First-principles data

Within DFT-LDA, Rh2GaSi2 (space group C2/m) is found to have a near-Fermi-level density of states (DOS, window half-width ≈ 0.4 eV) of 0.256 states/eV per atom. c-BN (+2.4% strain applied along the [001] axis) was studied in HISS, where its calculated lowest direct bandgap equals 11.46 eV, its E(ε) − E(0) equals 8.341 meV per atom and its σ_uniaxial (tensile > 0) equals 19.48 GPa. As measured, BN (hexagonal layered, P63/mmc) has a smallest direct gap of 6.36 eV (film, 300 K, photocurrent excitation spectroscopy). Ag2RuZr (space group P4/mmm, no. 123) was studied in GGA-PBEsol, where its frequency of the lowest Γ-point optical mode (negative values denote imaginary frequencies) equals 121.9 cm-1, its ρph(300 K) in the ab plane equals 14.75 μΩ·cm, its c-axis electron-phonon resistivity at 300 K equals 10.83 μΩ·cm, its electron-phonon coupling constant λ equals 0.072 and its electron MFP at 300 K equals 40.27 nm. cristobalite-type BAsO4 (-1.2% isotropic strain within the (110) plane) was studied in r²SCAN, where its frequency of the lowest Γ-point optical mode (negative values denote imaginary frequencies) equals 215.3 cm-1, its orientation-averaged phonon thermal conductivity at 300 K equals 41.31 W/m-K, its κph(300 K) perpendicular to the c axis equals 42.86 W/m-K, its κph ∥ c at 300 K equals 38.20 W/m-K and its directionally averaged lattice thermal conductivity at 300 K without isotope scattering equals 41.42 W/m-K. Within HSE, CuZrTi (space group I4mm, no. 107) is found to have a near-Fermi-level density of states (DOS, window half-width ≈ 0.2 eV) of 0.443 states/eV per atom and a mean Fermi speed of 3.956 10⁵ m/s. WTa2C2Si (space group I4mm, no. 107) was studied in rev-vdW-DF2, where its near-Fermi-level density of states (DOS, window half-width ≈ 0.2 eV) equals 0.424 states/eV per atom. GaCoMg (space group I4mm, no. 107) was studied in SevenNet-0 (machine-learned potential) (remark: doubtful: it relaxed to a cell whose proportions differ from the given one's by over 8%), where its formation energy equals -0.2 eV atom⁻¹. Within r²SCAN+D3(BJ), Mg2NaAlTe4 (space group I-42m) (remark: doubtful: it includes the strain energy of another functional's geometry) is found to have a formation energy of -0.9 eV atom⁻¹. BaAgGa3 (space group I4mm) (+0.8% biaxial strain in the (001) plane) was studied in GGA-PBEsol (remark: without LO-TO splitting), where its maximum zone-center phonon frequency (no LO-TO splitting) equals 169 cm-1. Within r²SCAN, VMg4SbAs6 (space group Cm, no. 8) is found to have a crystallographic density Dx of 3.787 g/cm^3, a mean distance to the closest neighbouring atom of 2.484 Å, a cell length a of 7.353 Å, a lattice constant b of 12.54 Å, a cell length c of 6.845 Å and an angle β between the conventional lattice vectors a and c of 90.47 degrees. Within r²SCAN, RbLiZnS2 (space group C2/c) (+3% biaxial strain in the (100) plane) is found to have a maximum first-shell Zn–neighbour separation r_max of 2.391 Å and an out-of-plane strain normal to (100) of -3.069 %. Within LAK, GaRh2Ta (space group I4/mmm, no. 139) (at the lattice parameters of HfRh2Ga) is found to have a near-Fermi-level density of states (DOS, window half-width ≈ 0.2 eV) of 0.588 states/eV per atom and a mean Fermi speed of 2.866 10⁵ m/s. Within r²SCAN, wurtzite ZnTe (+1.2% isotropic strain within the (0001) plane) is found to have an E(ε) − E(0) of 2.603 meV per atom and a direction-averaged in-plane stress σip (positive for tension) of 1.276 GPa. Within DFT-LDA, K2AgIrCl6 (space group P-3m1) (remark: without LO-TO splitting) is found to have a maximum zone-center phonon frequency (no LO-TO splitting) of 337 cm-1. Within GGA-PBEsol, GeSi3O8 (space group Pmmm) is found to have a bulk modulus K of 278 GPa. Within HSE, Ag10ZrHf (space group I4/mmm, no. 139) is found to have a V/N of 18 Å3/atom. Within DD-r²SCANH, ZnBe2Se3 (space group Cc, no. 9) (+1.2% isotropic strain within the (001) plane) is found to have a calculated bandgap energy of 4.0 eV. h-MgO (space group P63/mmc, no. 194) (under 2 GPa pressure) was studied in GGA-PBEsol (remark: without LO-TO splitting), where its maximum zone-center phonon frequency (no LO-TO splitting) equals 548 cm-1. In the lab, MgO (rocksalt, Fm-3m) at ambient pressure shows a highest zone-centre phonon of 401 cm⁻¹ (powder, IR absorption). Zn2PdY3 (space group P-3m1, no. 164) was studied in GGA-PBEsol (remark: without LO-TO splitting), where its maximum zone-center phonon frequency (no LO-TO splitting) equals 174 cm-1. Al5Nb3 (space group Pmmm, no. 47) was studied in GGA-PBEsol, where its bulk modulus K equals 141 GPa. WTi2B2 (space group P4/mbm, no. 127) was studied in revTPSS, where its formation energy equals -0.7 eV atom⁻¹. Within PET-OMat-S (machine-learned potential), RhVZr2 (space group P4/mmm, no. 123) is found to have a stiffness matrix element C44 of 28.59 GPa and a Poisson's ratio (Voigt–Reuss–Hill average) of 0.385. GaInCdSe2Te2 (space group C2, no. 5) (-2.4% strain applied along the [001] axis) was studied in r²SCAN, where its V/N equals 31 Å3/atom. BiZn3I3 (space group Pm, no. 6) was studied in HSE, where its calculated lowest direct bandgap equals 1.096 eV.